Calculated properties

Crystal  Symmetry  System  measured  Theory  Remark  Result
VNi$_{3}$Se$_{4}$  P-42m, no. 111  (001) plane strained biaxially by +2%  -  PET-OMat-S (machine-learned potential)  -  volume 20.1 Å³/atom
PrVO$_{3}$  Pm-3m, no. 221  -  PrVO3 (P21/c): ordered moment 1.62 μB (single crystal, for Pr, 10 K, single-crystal neutron diffraction)  DFT (r2SCAN)  -  density of states within about 0.2 eV of the Fermi level 1.685 states/eV per atom; spin polarisation near the Fermi level 100 %; largest spin moment on one atom 2.124 μB
RbIF  I4/mmm, no. 139  -  -  DFT (r2SCAN)  -  formation energy -2.00 eV/atom
Al6N2P3As  P3m1  at 8 GPa  -  DFT (PBEsol)  -  volume 16.1 Å³/atom
Ta$_{2}$PtNiCu$_{2}$Al$_{2}$  P-4m2, no. 115  -  -  hybrid DFT (HSE06)  -  lowest optical phonon at the zone centre (negative if imaginary) 46.19 cm⁻¹
Ba$_{2}$NiPdO$_{6}$  R3, no. 146  -  -  DFT (r2SCAN)  -  formation energy -1.55 eV/atom
In$_{2}$Al$_{2}$BP$_{5}$  Cm, no. 8  -  -  hybrid DFT (HSE06)  -  calculated band gap 1.46 eV
In2Cu2BiSb  P-4m2  -  -  DFT-LDA  -  bulk modulus 79 GPa
FeRhPd  P4/nmm, no. 129  -  -  PBEsol+DMFT  -  calculated band gap 0.00 eV
zircon-type bismuth orthovanadate  -  -  -  DFT (r2SCAN)  -  mean electron effective mass 1.31 m_e
LiAlS$_{2}$ (lithium aluminum disulfide)  R3m, no. 160  -  -  DFT (PBEsol)  -  refractive index at 193 nm 2.594; extinction coefficient at 193 nm 2.060; long-wavelength refractive index (mean over directions) 2.307; birefringence (extraordinary less ordinary index) -0.279
InGaAl5N7  R3m  -  -  hybrid DFT (HSE06)  -  bulk modulus 197 GPa
Cu$_{2}$AgIn$_{4}$  R-3m, no. 166  -  -  DFT-LDA  -  density of states within about 0.2 eV of the Fermi level 0.344 states/eV per atom
Rb$_{2}$MgMnF$_{6}$  Fm-3m, no. 225  spin-paired calculation  -  vdW-DF-cx  doubtful: it includes the strain energy of another functional's geometry  energy relative to the ferromagnetic start 2948 meV per Mn atom
Cd3Zn2Te5  R3m  -  -  SevenNet-l3i5 (machine-learned potential)  -  bulk modulus 37 GPa
WPt$_{4}$Ag$_{3}$  I4/mmm, no. 139  -  -  DFT (r2SCAN)  -  formation energy -0.02 eV/atom
CoNi$_{4}$  R-3m, no. 166  -1.2% uniaxial strain parallel to [0001]  -  DFT (PBEsol)  -  volume 10.3 Å³/atom
Ni2Pd2Au3In2  P1  P1 order  -  r2SCAN+rVV10  -  density of states within about 0.4 eV of the Fermi level 0.493 states/eV per atom
MgLu$_{3}$Rh$_{3}$Cu$_{2}$  Amm2, no. 38  (001) plane strained biaxially by +1.6%  -  OFR2  -  density of states within about 0.2 eV of the Fermi level 0.434 states/eV per atom
Mn$_{2}$RuAuSb$_{2}$  P-4m2, no. 115  -  -  DFT-LDA  -  net magnetic moment 1.17 μB/atom
RbAu$_{2}$PSe$_{4}$  I222, no. 23  -  -  DFT (r2SCAN)  -  volume 29.7 Å³/atom
C$_{4}$F$_{6}$  R-3m, no. 166  -  -  rVV10  -  volume 13.3 Å³/atom
PbTiAs$_{2}$O$_{8}$  C2/m, no. 12  -  -  vdW-DF2  -  mean electron effective mass 1.17 m_e
HfIrAg  Cmcm, no. 63  in the HfIrCu lattice  -  DFT (r2SCAN)  -  density of states within about 0.2 eV of the Fermi level 0.376 states/eV per atom; shear modulus (Hill average) 81.29 GPa; Young's modulus (Hill average) 221.2 GPa; Poisson's ratio (Hill average) 0.360; longitudinal speed of sound in a polycrystal 4.752 km/s; transverse speed of sound in a polycrystal 2.220 km/s
V$_{10}$Ru  C2/m, no. 12  (001) in-plane biaxial strain of +2%, no out-of-plane cell relaxation  -  hybrid DFT (HSE06)  -  calculated band gap 0.00 eV
BiAsO4  I41/amd  -  -  DFT (PBEsol)  -  bulk modulus 118 GPa
W$_{5}$Mo$_{7}$  P2/m, no. 10  (001) plane strained biaxially by -2%  -  EAM (force field)  -  volume 15.5 Å³/atom
AlPO2Se2  P1  -  -  MS-PBEl  -  volume 22.4 Å³/atom
K$_{2}$PdHg$_{2}$Cl$_{8}$  C2/m, no. 12  -  -  DFT (PBEsol)  without LO-TO splitting  highest zone-center phonon frequency 343 cm-1
Pb$_{4}$Cd$_{2}$Te$_{5}$Se  C2/m, no. 12  -  -  DFT (r2SCAN)  -  lattice constant a 7.833 Å; lattice constant b 13.34 Å; lattice constant c 7.832 Å; density 7.698 g/cm³; mean distance to the nearest neighbour 3.036 Å; β of the conventional cell 111.0 °
C$_{4}$H$_{5}$N$_{3}$O$_{2}$  P1, no. 1  +1% uniaxial strain parallel to [010]  -  r2SCAN+D3(BJ)  doubtful  mean electron effective mass 3.27 m_e
γ-zirconium monohydride  -  (001) plane strained biaxially by +0.8%  -  rSCAN  -  energy relative to the unstrained cell 0.789 meV/atom; mean in-plane stress, positive in tension 1.406 GPa